AlN [F-43m], at 8 GPa by PBEsol → volume 10 Å³ per atom [measured: AlN (P63mc) at ambient pressure: volume = 10.43 Å³/atom (diffraction)]
Mg5InSi [P4/mmm] by r²SCAN → density 2.846 g/cm³, mean distance to the nearest neighbour 2.877 Å, lattice constant a 4.476 Å, lattice constant c 7.701 Å, mean distance from the Si site to its 8 nearest neighbours 2.764 Å
monoclinic LuSe4Ta [P2/c] by r²SCAN+D3(BJ) → lowest optical phonon at the zone centre (negative if imaginary) 53.20 cm⁻¹
RbSnInBr2Cl4 [C2] by HSE06 → volume 36 Å³ per atom
orthorhombic BaO3 [Aea2] by PBEsol → transverse speed of sound in a polycrystal 1.952 km/s, elastic Debye temperature 257.5 K
rhombohedral Cl6HfMn [R-3] by PBEsol+DMFT → largest lasting moment of a d shell in the paramagnet 4.859 μB, largest instantaneous moment of a d shell 4.873 μB
Ti4V [I4/m] by HSE06 → formation energy 0.1 eV per atom
hexagonal Al2C [P63/mmc] by HSE06+D3(BJ) → formation energy -0.1 eV per atom
rhombohedral AlAs4In2Sc [R3m] by PET-OMAD-S (machine-learned potential) → bulk modulus 58 GPa
rhombohedral AcKSe2 [R-3m], biaxial ε∥ = -1%, (0001) plane by r²SCAN+D3(BJ) → volume 34 Å³ per atom
ZrIrSb [F-43m] by PET-OMat-S+D3(BJ) (machine-learned potential) → formation energy -1.0 eV per atom
rhombohedral Sb4Se3 [R-3m], uniaxially strained by +2% along [1-100], zero transverse strain by r²SCAN+D3(BJ) (remark: without LO-TO splitting) → highest zone-center phonon frequency 196 cm⁻¹
orthorhombic Cu3La6Ni [Amm2], uniaxially strained by +1% along [010], zero transverse strain by HSE06 (remark: doubtful) → density of states within about 0.2 eV of the Fermi level 0.803 states/eV per atom
rhombohedral AlPSeZn [R3m], biaxial ε∥ = +1.6%, (0001) plane by PBEsol → lowest optical phonon at the zone centre (negative if imaginary) 77.07 cm⁻¹
tetragonal AgCu2Pd [P4/mmm] by vdW-DF3-opt1 → density of states within about 0.2 eV of the Fermi level 0.254 states/eV per atom
orthorhombic Ge3NiPd2Ti3 [Amm2] by LDA → density of states within about 0.2 eV of the Fermi level 0.550 states/eV per atom